{"formula": "Ba4ZnBi5", "sg": "No. 12", "xc": "PET-MAD-S 1.6 (machine-learned potential)", "ΔH_f [eV per atom]": -0.9}
{"formula": "V3CN2", "sg": "No. 46", "case": "using the Ta3CN2 cell parameters", "xc": "HSE06", "density of states N(E) averaged over approximately E_F ± 0.4 eV [states/eV per atom]": 0.216}
{"formula": "CsLiAg2Te2", "sg": "P-3m1", "xc": "PBEsol", "electron effective mass [m₀]": 0.11}
{"formula": "Y2Mn2CoCuGe4", "sg": "No. 21", "xc": "r2SCAN+rVV10", "density of states N(E) averaged over approximately E_F ± 0.2 eV [states/eV per atom]": 0.373, "highest spin moment of any atom [μ_B]": 3.534}
{"formula": "SrCdO2", "sg": "No. 62", "case": "using the SrZnO2 cell parameters", "xc": "PBEsol", "remark": "without LO-TO splitting", "highest optical phonon frequency at Γ [cm^-1]": 594}
{"formula": "Ba2AuAs", "sg": "No. 166", "xc": "r2SCAN", "mean atomic volume [A^3/atom]": 38}
{"formula": "RbIrSe2", "sg": "R3m", "xc": "PBEsol", "ΔH_f [eV per atom]": -0.6}
{"formula": "Sn4S3Se3Te2", "sg": "P3m1", "xc": "LDA", "remark": "doubtful: it includes the strain energy of another functional's geometry", "ΔH_f [eV per atom]": -0.3}
{"formula": "HHgCl3", "sg": "P-1", "xc": "PET-MAD-S 1.6+D3(BJ) (machine-learned potential)", "lowest zone-centre optic mode frequency (negative when imaginary) [cm^-1]": 24.86}
{"formula": "Zn3CdSeS2Te", "sg": "Cm", "xc": "r2SCAN", "ΔH_f [eV per atom]": -0.8}
{"formula": "SrTiN2", "sg": "No. 129", "experiment": "band gap 1.63 eV (polycrystal, optical absorption edge)", "xc": "HSE06", "calculated band gap [eV]": 1.9}
{"formula": "LiScSTe", "sg": "P3m1", "xc": "r2SCAN", "calculated band gap [eV]": 1.3}
{"formula": "NbS", "sg": "No. 187", "case": "(10-10) in-plane biaxial strain of +2%", "xc": "WC+SOC", "density of states N(E) averaged over approximately E_F ± 0.2 eV [states/eV per atom]": 0.664, "Fermi-surface average of v_F [10⁵ m/s]": 5.461}
{"formula": "NaIrS2", "sg": "No. 166", "xc": "PBEsol", "remark": "doubtful", "total (electronic + ionic) dielectric constant": 13}
{"formula": "Hf3Si3N8", "sg": "R-3m", "xc": "MACE-MPA-0 (machine-learned potential)", "lowest zone-centre optic mode frequency (negative when imaginary) [cm^-1]": 93.76}
{"formula": "IrCuZnSn", "sg": "No. 119", "xc": "r2SCAN", "mean atomic volume [A^3/atom]": 15}